Calculated properties

compound & symmetry & method & result & measured \\
\hline
Nb2PuRb3O8 & P-3m1, no. 164 & r2SCAN shifted to the HSE06 gap & RI at 589 nm (polarization ⊥ c) 1.80; refractive index n in the crystallographic c direction at λ = 589 nm 1.83 & - \\
NiTa3B3 & Cmcm, no. 63 & r2SCAN meta-GGA & volume per atom 11 Å3/atom & - \\
Sn2GeSi & I-42d, no. 122 & r2SCAN meta-GGA & me* 0.03 m0 & - \\
FeNi2Rh & I4/mmm & r2SCAN meta-GGA & volume per atom 12 Å3/atom & - \\
silver chromium diselenide & R3m, no. 160 & GW (G₀W₀@r2SCAN) & calculated energy gap 1.4 eV & band gap = 0.5 eV (ordered layered phase, single crystal, optical conductivity from reflectivity) \\
SnMgY & I4/mmm, no. 139 & r2SCAN meta-GGA & volume per atom 26 Å3/atom & - \\
Au3Sn2Bi2 & C2/m & r2SCAN+rVV10 & incompressibility 70 GPa & - \\
SrMg2Br6 & P-31m & r2SCAN+rVV10 & ab-plane hole mass 15 m0; mh* (∥ c) 1.2 m0 & - \\
C14H14Mn2N2O16P2 & P-1, no. 2 & r2SCAN+rVV10 & volume per atom 10 Å3/atom & - \\
AlFe3Ti2 & P6_3/mmc, no. 194 & r2SCAN meta-GGA & absorption cross section per particle volume (C_abs/V) for a small sphere immersed in water, 400 to 700 nm 13 μm²/μm³; absorption cross section per particle volume (C_abs/V) for a small sphere immersed in water, 700 to 1350 nm 4.0 μm²/μm³ & - \\
BiCaO3 & Pnma, no. 62 & r2SCAN meta-GGA & CIE 1976 lightness 50; redness (a*) -2; b* 7; CIELAB chroma 7 & - \\
Hf2CuN & Cmcm & r2SCAN meta-GGA & C44 95.7 GPa; C55 108 GPa; C66 35.2 GPa & - \\